Computed values

Ruddlesden–Popper Sr3Ti2O7 (I4/mmm)
functional: HSEsol
calculated band gap: 3.46 eV
experimental value: band gap 3.2 eV (layered perovskite)

monoclinic neodymium(III) phosphate
functional: PBE+D3
static k value: 11.5
experimental value: static permittivity 10.3 (ceramic, microwave frequency)

sursassite (Mn2Al3Si3O11(OH)3)
functional: rev-vdW-DF2
enthalpy of formation: -2.44 eV atom⁻¹

alpha-aluminium oxide
functional: BEEF-vdW
atomic volume: 8.8 A^3/atom
experimental value: volume 8.49 Å³/atom (diffraction)

Mg10Si3O14(OH)4 (Pnn2)
functional: rev-vdW-DF2
atomic volume: 9.0 A^3/atom
experimental value: volume 8.94 Å³/atom (diffraction)

GdFeO3 (Pnma)
functional: DFT (LDA)
remark: the same as without the splitting, since it is a metal in LDA
highest Γ-point phonon frequency including LO-TO splitting: 630 cm^-1

wurtzite gallium mononitride
functional: SCAN
enthalpy of formation: -0.59 eV atom⁻¹
experimental value: formation enthalpy -37.7 kcal/mol, or -0.817 eV/atom (N2 equilibrium pressure)

yellow-phase caesium tin iodide (Pnma), on the r2SCAN+rVV10 structure
functional: DFT-HSE06
calculated minimum vertical gap between the valence and conduction bands: 2.76 eV

hydrophilite (calcium dichloride)
functional: DFT-PBE
a-axis length: 6.417 Å
b lattice parameter: 6.487 Å
c: 4.191 Å
experimental value: a = 6.24, c = 4.2 Å (on the paper's own axes)

chromium carbonyl (Pnma)
functional: r²SCAN+D4
atomic volume: 14.6 A^3/atom
experimental value: volume 14.88 Å³/atom (11 K, diffraction)

barium sulphate (Pnma)
functional: DFT-r2SCAN
atomic volume: 14.7 A^3/atom
experimental value: volume 14.45 Å³/atom (diffraction)

NdAlGe (I4_1md)
functional: DFT-PBEsol
v_L: 5.10 km/s
shear sound velocity: 3.06 km/s
Debye temperature (Θ_D): 360 K

Ni3Sn4 (C2/m)
functional: DFT-r2SCAN
enthalpy of formation: -0.17 eV atom⁻¹
experimental value: formation enthalpy -168 kJ/mol (solution calorimetry in liquid tin)

A-lanthanum(III) oxide
functional: HSEsol
calculated band gap: 5.19 eV
experimental value: band gap 6.0 eV (approximate)

caesium triborate (P2_12_12_1)
functional: r²SCAN0
atomic volume: 13.5 A^3/atom
experimental value: volume 13.49 Å³/atom (diffraction)

α-arsenic
functional: rVV10
a-axis length: 3.842 Å
c: 11.149 Å
experimental value: a = 3.76, c = 10.548 Å (trigonal)